We ran r²SCAN on Sn3SeTe2 (Immm, No. 71) and found that its volume is 31 A^3/atom. We ran r²SCAN on diyttrium carbide electride (R-3m, No. 166) and found that its volume is 23 A^3/atom. Measurements on it find a volume of 22.71 Å³/atom (diffraction). When PtNiCu2Al6 (P3m1, No. 156) (+1% biaxial strain parallel to (0001)) is calculated with PBEsol, the volume is 15 A^3/atom. When OsRuRh8 (P2/m) (-2% biaxial strain in the (100) plane) is calculated with PET-OMAD-S (machine-learned potential), the volume is 13 A^3/atom. We ran r²SCAN on LaPtAu2 (C2/c, No. 15) (uniaxial [100] strain of +1.6%) and found that its volume is 22 A^3/atom. We ran PBEsol on Ga2In5As2Sb5 (R3m, No. 160) (at 1.5 GPa) and found that its volume is 30 A^3/atom. We ran r2SCAN+rVV10 on C4HN5 (P21/c, No. 14) and found that its volume is 12 A^3/atom. As measured, it has a volume of 12.52 Å³/atom (110 K, diffraction). When Li2CdIn (F-43m, No. 216) is calculated with PBEsol, the volume is 18 A^3/atom. When C4H9NO4Se (Pc, No. 7) (at 4.5 GPa) is calculated with r2SCAN+D3(BJ)-ATM, the volume is 8 A^3/atom. We ran SevenNet-l3i5 (machine-learned potential) on BaCa5Ir2O12 (P1, No. 1) and found that its volume is 15 A^3/atom. We ran PET-OMat-S (machine-learned potential) on FeVP2O8F2 (P-1, No. 2) and found that its volume is 12 A^3/atom. We ran HSE06 on CuNi5Al2 (I4/mmm) and found that its volume is 11 A^3/atom. We ran PBEsol on HfCoGe (Pnma, No. 62) and found that its volume is 15 A^3/atom. We ran HSE06 on Zn3SnHg2S6 (P1, No. 1) and found that its volume is 24 A^3/atom. We ran MACE-MPA-0+D3(BJ) (machine-learned potential) on C6H3F5O3Se (P-1, No. 2) (at 0.5 GPa) and found that its volume is 11 A^3/atom. We ran LDA+SOC on WAl5 (R32, No. 155) (+2% biaxial strain parallel to (10-10)) and found that its volume is 15 A^3/atom. When CsYS2 (P63/mmc, No. 194) is calculated with r²SCAN, the volume is 29 A^3/atom. When cadmium metatantalate (P42/mnm, No. 136) is calculated with HSE06, the volume is 12 A^3/atom. When SrY4Ag5 (P4/mmm, No. 123) is calculated with WC, the volume is 24 A^3/atom. We ran PBEsol on In6AlN3As4 (R3m) and found that its volume is 17 A^3/atom. When ScTi4Tl5 (P4/mmm) is calculated with PBEsol, the volume is 20 A^3/atom. We ran PET-MAD-S 1.6 (machine-learned potential) on W5Mo (P4/mmm) and found that its volume is 16 A^3/atom. We ran PBEsol on VPb2 (Fddd, No. 70) and found that its volume is 22 A^3/atom. When CuBiS2 (I-42d) is calculated with BEEF-vdW, the volume is 25 A^3/atom. Measurements on CuBiS2 (Pnma) find a volume of 21.81 Å³/atom (diffraction). We ran PBEsol on Ba2Ag2Te2Se (C2/m, No. 12) and found that its volume is 32 A^3/atom. When CdHg2Zn2S5 (R3m, No. 160) is calculated with PBEsol, the volume is 23 A^3/atom. We ran PET-MAD-S 1.6 (machine-learned potential) on Na2ScBiSe2S2 (P2/m, No. 10) and found that its volume is 24 A^3/atom. We ran PBEsol on GaAl7As8 (Pmm2) and found that its volume is 23 A^3/atom. When WSnTe4 (Cm, No. 8) is calculated with rVV10, the volume is 30 A^3/atom. When Ru3NiAl4 (Cmmm, No. 65) (uniaxial [001] strain of +0.8%) is calculated with MACE-MPA-0 (machine-learned potential), the volume is 13 A^3/atom. When NaGaSTe (Ima2, No. 46) (at 4.5 GPa) is calculated with LAK, the volume is 23 A^3/atom. When dihafnium sulfide (P63/mmc, No. 194) is calculated with PET-OMat-S (machine-learned potential), the volume is 19 A^3/atom.